{"formula": "FeB-type TiSi (001)", "case": "7.4 Å thin film", "xc": "BLYP", "E_vac − E_F [eV]": 3.41}
{"formula": "Ag3In4", "sg": "Amm2", "xc": "PET-OMat-S (machine-learned potential)", "B_0 [GPa]": 47}
{"formula": "InAgNI", "sg": "C2, no. 5", "xc": "PBE+D3(BJ)", "remark": "doubtful: so small a gap may close between the k-points", "computed bandgap [eV]": 0.05}
{"formula": "rhombohedral TiBaO3", "case": "N substitutional on O (NO), 4.76% N doping", "xc": "DFT (PBE)", "net spin magnetic moment per cell [Bohr magnetons]": 1, "highest spin magnetic moment among all atomic sites [Bohr magnetons]": 0.477}
{"formula": "ZnRu2Ge", "sg": "P4/mmm, no. 123", "xc": "SevenNet-l3i5 (machine-learned potential)", "heat of formation [eV atom⁻¹]": -0.10}
{"formula": "C15 Ir2Y", "xc": "r2SCAN meta-GGA", "remark": "doubtful: the average over energy may be far from the value at the Fermi level itself, and can even change the other way", "density of states N(E) averaged over approximately E_F ± 0.4 eV [states/eV per atom]": 0.682}
{"formula": "α-Fe", "xc": "DFT (PBE)", "volume [Å³ per atom]": 11.5, "observed": "volume 11.84 Å³/atom (diffraction)"}
{"formula": "ZrGeTe4 (110)", "sg": "Cmc2_1, no. 36", "case": "3.8 Å thin film", "xc": "DFT (PBEsol)", "surface energy [J/m²]": 0.47}
{"formula": "CrLiPBr (11-20)", "sg": "P3m1, no. 156", "case": "7.0 Å thin film", "xc": "HSEsol", "magnetic moment [μB/atom]": 0.75}
{"formula": "TaTiGe2Si2 (100)", "sg": "C2, no. 5", "case": "8.5 Å thin film", "xc": "r2SCAN meta-GGA", "surface energy [J/m²]": 1.74}
{"formula": "trigonal Te", "case": "neutral Te interstitial (Te_i), 27-atom host supercell, chemical potentials taken from the elemental phases", "xc": "PBE+D3(BJ)", "remark": "doubtful", "defect formation energy [eV]": 2.19}
{"formula": "InGaAlN3", "sg": "P21", "case": "(100) surface, 9.8 Å film", "xc": "PBE0@PBE", "ionization potential [eV]": 6.66}
{"formula": "w-BN", "sg": "P63mc", "case": "Ti substituting for B, 1 in 24", "xc": "DFT (PBE)", "highest spin magnetic moment among all atomic sites [Bohr magnetons]": 0.684}
{"formula": "α-PbF2", "sg": "Pnma, no. 62", "xc": "DFT (PBE)", "computed bandgap [eV]": 4.42, "observed": "PbF2 (cubic, Fm-3m): band gap 5.0 eV"}
{"formula": "Ag3Ga3Ta2", "sg": "P-4m2, no. 115", "xc": "rSCAN", "remark": "doubtful: it includes the strain energy of another functional's geometry", "mixing energy relative to TaGa3 and TaAg3 in the I4/mmm structure [meV/atom]": 144.1}
{"formula": "Ti2CN (10-10)", "sg": "R-3m, no. 166", "case": "3.5 Å thin film", "xc": "DFT (PBEsol)", "surface energy [J/m²]": 3.00}
{"formula": "Nb2Se3 (010)", "sg": "P2_1/m, no. 11", "case": "6.9 Å thin film", "xc": "DFT-LDA", "remark": "doubtful: it includes the strain energy of another functional's geometry", "surface energy [J/m²]": 1.10}
{"formula": "Co2CaAs2", "sg": "I4/mmm, no. 139", "case": "Cu substitutional on Co (CuCo), 1 of 10 replaced", "xc": "r2SCAN meta-GGA", "a-axis lattice constant [Å]": 4.009, "unit cell dimension c [Å]": 10.20, "average distance from the dopant site to its 4 nearest neighbors [Å]": 2.426, "relative change in volume per atom [%]": 0.899}
{"formula": "Zn3Hg2S4Se (11-20)", "sg": "R3m, no. 160", "case": "5.9 Å thin film", "xc": "DFT (PBEsol)", "computed bandgap [eV]": 1.80}
{"formula": "WMo2VSO7", "sg": "Cm", "xc": "rVV10", "remark": "doubtful: it includes the strain energy of another functional's geometry", "mixing energy relative to WMo2VS8 and WMo2VO8 in the Cm structure [meV/atom]": 29.37}
{"formula": "MgCdSSe", "sg": "R3m, no. 160", "xc": "r²SCANh", "computed largest gap near E_F [eV]": 2.555, "computed HOMO-LUMO energy gap ΔE_HL [eV]": 2.555}
{"formula": "InGaAl2O6", "sg": "Cm", "case": "Hg substituting for Al (6-fold site), 1 in 6", "xc": "DFT (PBE)", "a-axis lattice constant [Å]": 12.91, "unit-cell parameter b [Å]": 3.152, "unit cell dimension c [Å]": 5.920, "average distance from the dopant site to its 6 nearest neighbors [Å]": 2.311, "relative change in volume per atom [%]": 5.292}
{"formula": "Hg3AsSe4I", "sg": "P63mc", "case": "sheet, 2 layers", "xc": "HSE06@PBE", "computed direct gap E_g,dir [eV]": 2.055}
{"formula": "AuCa2N", "sg": "P2_1/m, no. 11", "case": "neutral Ca vacancy defect (VCa) (4-fold site), 32-atom host supercell, chemical potentials taken from the elemental phases", "xc": "r2SCAN meta-GGA", "remark": "doubtful: it includes the strain energy of another functional's geometry", "defect formation energy [eV]": 4.67}
{"formula": "Sn4S3Se2Te3", "sg": "Pm, no. 6", "case": "Cl substitutional on Se (ClSe) (site 1 of 2), 1 of 4 replaced", "xc": "PET-OMat-S (machine-learned potential)", "remark": "doubtful: it includes the strain energy of another functional's geometry", "energy of substitution [eV]": -0.98}
{"formula": "InGaSb2", "sg": "P3m1, no. 156", "case": "neutral In vacancy defect (VIn), 36-atom host supercell, chemical potentials taken from the elemental phases", "xc": "DFT-LDA", "remark": "doubtful", "defect formation energy [eV]": 1.65}
{"formula": "Zn2Mg3O5 (110)", "sg": "I4/mmm, no. 139", "case": "4.2 Å thin film", "xc": "DFT (PBE)", "conduction band minimum below the vacuum level [eV]": 2.82}
{"formula": "CoFeB2 (100)", "sg": "Pmn2_1, no. 31", "case": "7.5 Å thin film", "xc": "DFT (PBE)", "magnetic moment [μB/atom]": 0.30}
{"formula": "WO3", "sg": "P4/nmm, no. 129", "case": "neutral W vacancy defect (VW), 32-atom simulation cell, O-rich chemical potentials", "xc": "BLYP", "remark": "doubtful: it includes the strain energy of another functional's geometry", "defect formation energy [eV]": 9.28}
{"formula": "NbSTe", "sg": "R3m, no. 160", "case": "sheet, layer count 2", "xc": "MS2", "computed bandgap [eV]": 0.00}
{"formula": "Ag6AsPO8", "sg": "P23, no. 195", "xc": "DFT (PBEsol)", "mixing energy relative to Ag3PO4 and Ag3AsO4 in the P-43n structure [meV/atom]": 2.556}
{"formula": "CrSb", "case": "(10-10) film, approximately 10 Å thick, with As on the outermost Sb sites", "xc": "DFT (PBEsol)", "density of states N(E) averaged over approximately E_F ± 0.2 eV [states/eV per atom]": 0.476, "electron spin polarization in an energy window around E_F [%]": 71.08, "highest spin magnetic moment among all atomic sites [Bohr magnetons]": 3.694}